Computed values

crystal; space group; observed; functional; remark; result
Cs2Sr3Cl8; C2/m; -; HSE06 hybrid DFT; -; calculated least direct gap 6.64 eV
AgZn2AlTe4; I-42m; -; HSE06 hybrid DFT; -; "calculated least direct gap 2.08 eV; calculated band gap with spin-orbit coupling 1.83 eV"
BaLaCuSe3; Pnma; -; HSE06 hybrid DFT; -; "calculated least direct gap 1.94 eV; calculated band gap with spin-orbit coupling 1.84 eV"
CdAl4Sb4Te; R3m; -; HSE06 hybrid DFT; -; "calculated least direct gap 1.82 eV; calculated band gap with spin-orbit coupling 1.59 eV"
lithium niobite (LiNbO2); -; -; HSE06 hybrid DFT; -; "calculated least direct gap 2.44 eV; calculated band gap with spin-orbit coupling 2.38 eV; density 5.81 g/cm³; energy above competing phases -118 meV/atom"
RbDyCdSe3; Cmcm; -; HSE06 hybrid DFT; 4f levels left out; "calculated least direct gap 3.00 eV; calculated band gap with spin-orbit coupling 2.88 eV"
Ba8Zr3Sb4O24; P-3m1; -; HSE06 hybrid DFT; -; "calculated least direct gap 4.11 eV; density 6.59 g/cm³; energy above competing phases 35 meV/atom"
SrBi5O9; P1; -; HSE06 hybrid DFT; -; calculated least direct gap 1.60 eV
CuHg2GaTe4; I-42m; -; HSE06 hybrid DFT; -; "calculated least direct gap 0.53 eV; calculated band gap with spin-orbit coupling 0.25 eV"
FeAs2O6; P-31m; -; HSE06 hybrid DFT; -; calculated least direct gap 2.40 eV
ordered Mg0.5Cd0.5Se; I-42d; -; HSE06 hybrid DFT; -; calculated least direct gap 2.57 eV
cubic Pb2LuTaO6; -; -; HSE06 hybrid DFT; -; "calculated least direct gap 3.48 eV; calculated band gap with spin-orbit coupling 3.10 eV; density 10.08 g/cm³; energy above competing phases 92 meV/atom"
Ca2Mn3O8; C2/m; -; HSE06 hybrid DFT; -; "calculated least direct gap 3.61 eV; density 4.17 g/cm³; energy above competing phases -73 meV/atom"
Zr3Pt3Sb4; I-43d; -; HSE06 hybrid DFT; -; calculated least direct gap 1.39 eV
ordered TlTe0.5S1.5; Pnma; smallest direct gap = 1.61 eV (UV/Vis/NIR absorption); HSE06 hybrid DFT; -; "calculated least direct gap 2.02 eV; calculated band gap with spin-orbit coupling 1.75 eV"
Sr2Sc2O5; C2/m; -; HSE06 hybrid DFT; -; calculated least direct gap 5.29 eV
InB3O6; C2; -; HSE06 hybrid DFT; -; calculated least direct gap 5.59 eV
ScO2; C2/m; -; HSE06 hybrid DFT; -; "calculated least direct gap 5.40 eV; density 4.06 g/cm³; energy above competing phases 106 meV/atom"
Cu2CdSnTe3S; Cm; -; HSE06 hybrid DFT; -; "calculated least direct gap 0.69 eV; calculated band gap with spin-orbit coupling 0.56 eV"
HfGe2O6; C2/c; -; HSE06 hybrid DFT; -; calculated least direct gap 6.04 eV
Bi2Te3; P21/m; Bi2Te3 (R-3m): smallest direct gap = 0.18 eV; HSE06 hybrid DFT; -; calculated least direct gap 1.27 eV
Al2Se3; Cc; band gap = 3.1 eV (α, monoclinic); HSE06 hybrid DFT; -; "calculated least direct gap 3.04 eV; calculated band gap with spin-orbit coupling 3.00 eV"
CaO2; C2/c; -; HSE06 hybrid DFT; -; calculated least direct gap 5.32 eV
HgIn2Se3; C2/m; -; HSE06 hybrid DFT; -; "calculated least direct gap 1.95 eV; calculated band gap with spin-orbit coupling 1.83 eV"